Computed values

MACE-MPA-0 (machine-learned potential) predicts that RhCo$_2$Pt$_3$ (#123) has a volume of 14.1 Å³/atom. Experiment gives unstrained NiAl (Pm-3m) a volume of 11.96 Å³/atom (diffraction). r2SCAN gives nickel monoaluminide (NiAl) (#166) ((0001) biaxial strain, ε = +1.6%) a volume of 12.5 Å³/atom. MACE-MPA-0 (machine-learned potential) gives YScInN$_3$ (#107) a volume of 13.2 Å³/atom. SevenNet-0 (machine-learned potential) gives L12 Fe3Ni (Pm-3m) a volume of 11.6 Å³/atom. r2SCAN gives SnSi$_5$Ge$_6$ (#115) a volume of 22.5 Å³/atom. Stillinger-Weber (force field) predicts that Cd3HgTe4 (Cm) (-1.5% biaxial strain in the (010) plane) has a volume of 33.3 Å³/atom. PET-MAD-S 1.6 (machine-learned potential) predicts that tungsten trisulfide (WS$_3$) (#191) has a volume of 27.1 Å³/atom. PBE gives CdZnSSe (P3m1) a volume of 24.8 Å³/atom. GFN1-xTB (tight binding) gives BAl6PAs6 (Imm2) a volume of 20.3 Å³/atom. PBEsol predicts that Ag$_5$CuSn$_2$ (#25) (under uniaxial strain of -0.75% in the [100] direction) has a volume of 17.4 Å³/atom. PBE gives InGa$_3$Sb$_4$ (#215) ((111) biaxial strain, ε = -2.25%) a volume of 30.4 Å³/atom. PBE predicts that ScInGaN$_3$ (#156) ((10$\bar{1}$0) biaxial strain, ε = -0.8%) has a volume of 11.4 Å³/atom. PBEsol gives AgNi$_3$In$_2$ (#187) a volume of 16.3 Å³/atom. MACE-MPA-0 (machine-learned potential) predicts that La2FeAlO6 (I4/m) (-3% biaxial strain in the (110) plane) has a volume of 11.4 Å³/atom. PET-OMat-S (machine-learned potential) predicts that PtNi$_2$ (#164) has a volume of 12.7 Å³/atom. PET-OMat-S (machine-learned potential) gives Co$_2$AgPd (#10) (under uniaxial strain of +0.5% in the [001] direction) a volume of 13.9 Å³/atom.